{"compound": "orthorhombic Sr2Si", "space_group": "Pnma", "system": "(010) surface, 7.7 Å film", "method": "HSEsol", "ionization energy [eV]": 2.90}
{"compound": "wurtzite indium(III) antimonide", "method": "PBEsol+D3(BJ)", "remark": "doubtful: it includes the strain energy of another functional's geometry", "enthalpy of formation [eV atom⁻¹]": 0.03, "experiment": "InSb (F-43m): formation enthalpy = -34.1 kJ/mol (298 K, tin solution calorimetry)"}
{"compound": "NiBi2TiS6", "space_group": "R3", "system": "Pb substituting for Bi (site 2 of 2), 1 in 8", "method": "GGA-PBE", "remark": "not the ground state", "cell spin magnetic moment [μB]": 7, "max. atomic spin moment ms [μB]": 1.053}
{"compound": "TiSiC2", "space_group": "R3m, No. 160", "system": "neutral C_i, supercell size: 28 atoms, reference: pure elements", "method": "GGA-PBEsol", "defect formation energy [eV]": 1.51}
{"compound": "Ga5AlSb6", "space_group": "P1, No. 1", "system": "Mg_Ga (site 5 of 5), substitution level 1/10", "method": "GGA-PBE", "a [Å]": 4.406, "lattice parameter b [Å]": 7.616, "unit-cell parameter c [Å]": 11.71, "mean distance between the dopant and its 4 nearest neighbours [Å]": 2.768, "ΔV/V (per-atom volumes) [%]": 0.703}
{"compound": "lanthanum yttrium oxide", "space_group": "P2/m, No. 10", "system": "neutral Y_i, supercell size: 30 atoms, reference: pure elements", "method": "GGA-PBE", "remark": "doubtful: it includes the strain energy of another functional's geometry", "defect formation energy [eV]": 5.66}
{"compound": "Mg2AsI", "space_group": "R3m, No. 160", "method": "PBE+D3", "theoretical lowest direct band-gap energy E_dir [eV]": 0.636}
{"compound": "MgZnO2", "space_group": "P3m1, No. 156", "system": "neutral O_i, supercell size: 36 atoms, reference: pure elements", "method": "r2SCAN+D3(BJ)", "defect formation energy [eV]": 1.70}
{"compound": "GaAl2As3(11-20) surface", "space_group": "P3m1, No. 156", "system": "8.0 Å slab", "method": "GGA-PBE", "electron affinity [eV]": 3.95}
{"compound": "scandium", "space_group": "Fm-3m, No. 225", "method": "r²SCAN", "νH": 0.344, "vL (polycrystal) [km/s]": 5.018, "isotropic aggregate VS [km/s]": 2.450, "elastic-constant Debye temperature TD [K]": 279.6, "experiment": "Sc (P63/mmc): longitudinal speed of sound = 5.57 km/s (polycrystal, transducer transit time), transverse speed of sound = 3.07 km/s (polycrystal, transducer transit time), Debye temperature = 360 K (compiled low-temperature limit); Sc (hcp, α, P63/mmc): Poisson's ratio = 0.279 (298 K)"}
{"compound": "PdNiIn3(11-20) surface", "space_group": "P3m1, No. 156", "system": "6.7 Å slab", "method": "revPBE", "remark": "doubtful: it includes the strain energy of another functional's geometry", "γ_surf [J m-2]": 0.78}
{"compound": "Au2In3Sn(10-11) surface", "space_group": "R-3m, No. 166", "system": "12.0 Å slab", "method": "vdW-DF-C09", "vacuum work function [eV]": 4.07}
{"compound": "PdNi(10-11) surface", "space_group": "R-3m, No. 166", "system": "4.6 Å slab", "method": "r²SCAN", "net spin moment [μB/atom]": 0.57}
{"compound": "akimotoite (MgSiO3)", "space_group": "R-3", "method": "GGA-PBE", "enthalpy of formation [eV atom⁻¹]": -2.72, "experiment": "formation enthalpy = -1490 kJ/mol (ilmenite, 298 K)"}
{"compound": "ScTi3N4", "space_group": "Pm-3m, No. 221", "method": "GGA-PBEsol", "remark": "doubtful", "DOS within ~0.4 eV of EF [states/eV per atom]": 0.388}
{"compound": "Al5AsSb4", "space_group": "R3m", "system": "(11-20) surface, 4.3 Å film", "method": "GGA-PBEsol", "γ_surf [J m-2]": 0.53}
{"compound": "tin(II) metaphosphate", "space_group": "R3, No. 146", "method": "PBE+D3(BJ)", "a [Å]": 5.133, "unit-cell parameter c [Å]": 16.66}
{"compound": "magnesium phosphide", "space_group": "P-3m1, No. 164", "method": "GGA-PBE", "remark": "doubtful: it includes the strain energy of another functional's geometry", "enthalpy of formation [eV atom⁻¹]": -0.66, "experiment": "Mg3P2 (cubic, Ia-3): formation enthalpy = -466 kJ/mol"}
{"compound": "HgZn4S5(11-20) surface", "space_group": "R3m, No. 160", "system": "7.7 Å slab", "method": "GGA-PBEsol", "theoretical band gap [eV]": 1.81}
{"compound": "PdAg3(11-20) surface", "space_group": "P-6m2, No. 187", "system": "4.2 Å slab", "method": "GGA-PBEsol", "nearest-neighbor distance averaged over all atoms [Å]": 2.726, "film thickness measured between the outermost atomic centers [Å]": 2.764, "smallest interatomic separation [Å]": 2.554}
{"compound": "hexagonal niobium diboride", "system": "neutral V_B, 24-atom host supercell, Nb-rich regime", "method": "GGA-PBEsol", "defect formation energy [eV]": -0.62}
{"compound": "Ge2Si", "space_group": "P3m1", "system": "(11-20) surface, 4.0 Å film, hydrogen-capped", "method": "GGA-PBEsol", "surface energy γ relative to the bulk crystal and gas-phase H2 [J m-2]": 0.274}
{"compound": "Cs2BrCl", "space_group": "P4/mmm, No. 123", "method": "r²SCAN", "electron effective mass [m₀]": 0.34}
{"compound": "GeSiO4", "space_group": "P21, No. 4", "method": "PBE+D3", "theoretical largest gap near EF [eV]": 4.225, "theoretical highest occupied to lowest unoccupied eigenvalue gap [eV]": 4.225}